GGA-PBE gives an Al_i^{×} center in Mg-Al-Bi compound Mg14AlBi (P-6m2) (32-atom host supercell) a displacement d_max of the most displaced host atom of 1.010 Å.
GGA-PBEsol gives a V_N^{×} center (next to 6 Mo) in niobium molybdenum nitride (NbMo3N4) (P-6m2) (32-atom host supercell) an average outward displacement of the defect's nearest neighbors of 0.003 Å and a displacement d_max of the most displaced host atom of 0.072 Å.
GGA-PBE predicts that alpha-HfNBr has a computed minimum direct energy gap of 2.107 eV.
GGA-PBEsol gives the (001) surface of HfTa2Si6 (C222) (13.3 Å film) an average DOS within approximately ±0.2 eV of the Fermi level of 0.505 states/eV per atom.
SevenNet-0 (machine-learned potential) predicts that the Nb-W compound Nb2W3 (C2/m) has a lowest optical-branch frequency at the BZ center (negative for an imaginary mode) of 65.06 1/cm.
PBE+D3 gives a V_S^{×} center (next to 3 Mg and 1 Zn) in ordered Mg0.25Zn0.75S0.5Se0.5 (P3m1) (32-site supercell, all Δμ = 0 relative to the elemental phases) (remark: doubtful: it includes the strain energy of another functional's geometry) an E_form of 4.11 eV.
PET-OMat-S (machine-learned potential) gives CaLa5 (C2/m) a Hill shear modulus of 11.82 GPa and a Young's modulus (Voigt–Reuss–Hill average) of 30.08 GPa.
GGA-PBEsol gives the (1 1 0) surface of Fe-Co-Ni-Al compound FeCoNiAl (P4mm) (4.1 Å slab) a workfunction of 4.82 eV.
DFT-LDA gives TaP (Fm-3m) an average DOS within approximately ±0.4 eV of the Fermi level of 0.628 states/eV per atom.
GGA-PBEsol predicts that a Pb_Li center in lithium vanadium oxide (LiVO3) (R-3) (12.5% Pb doping) has an a-axis lattice constant of 4.956 Å, a cell parameter along the c axis of 14.49 Å, a ⟨dNN⟩ (dopant site, 6-fold coordination) of 2.380 Å and a per-atom volume change ΔV/V0 of 6.968 %.
PBE+D3(BJ) gives a V_H^{×} center in strontium magnesium hydride (Sr2MgH6) (P-3m1) (27-atom host supercell) (remark: doubtful) a total magnetization of the cell of 1 μB.
rSCAN predicts that a Ta_Ti center in barium niobium titanium oxide (Ba2NbTiO6) (P4/mmm) (substitution level 1/4) (remark: doubtful: it includes the strain energy of another functional's geometry) has a substitution energy of 1.11 eV.
DFT-LDA predicts that a 2D sheet of ordered GeS0.5Se0.5 (P2_1/m) (2 ML) has an ionization energy of 4.94 eV. As measured, GeS0.5Se0.5 (alloy, Pnma) has an ionisation energy of 5.6 eV (XPS).
GGA-PBE predicts that a Sb_Ge^{×} center (site 1 of 2) in Ge2 Sb2 Te5 (Cm) (36-atom host supercell) has an average outward displacement of the defect's nearest neighbors of 0.057 Å and a displacement d_max of the most displaced host atom of 0.176 Å.
PET-OMat-S (machine-learned potential) predicts that a W_Ta center in tantalum niobium nitride (TaNb2N3) (P-6m2) (substitution level 1/4) has a substitution energy of 1.59 eV.
DFT-LDA predicts that a neutral B vacancy in Ta3B2 (P4/mbm) (30-atom cell) has an average DOS within approximately ±0.4 eV of the Fermi level of 0.369 states/eV per atom.
PET-OMAD-S (machine-learned potential) gives the Ru-Cu compound Ru3Cu (P-6m2) a volume of 13.0 Å^3/atom.
rev-vdW-DF2 gives Pt2S2SeTe (P3m1) a formation energy of -0.39 eV per atom.
DFT-LDA predicts that the (0 0 1) Al surface (10.0 Å slab) has a surface energy σ of 1.08 J/m2. In the lab, Al (Fm-3m) shows a mean surface energy of 1.08 J/m² (at the melting point).
PBE+D3(BJ) predicts that the (100) surface of LaTeF (P4/nmm) (10.6 Å film) has an ionization energy of 4.25 eV.
GGA-PBEsol gives indium aluminum gallium phosphide (In4AlGaP6) (P1) a volume of 23.6 Å^3/atom.
GGA-PBE predicts that the (1 1 0) ordered SnS1.5Te0.5 surface (Imm2) (5.4 Å slab) has a CBM depth below vacuum of 4.82 eV.
r²SCAN gives an As_Se center (site 2 of 3) in ordered PdSe1.5S0.5 (Pc) (8.33% As doping) an average DOS within approximately ±0.4 eV of the Fermi level of 0.536 states/eV per atom.
LDA+U gives a sheet of Cr2F3Cl3 (R3) (2 layers) a highest spin moment of any atom of 2.880 μB.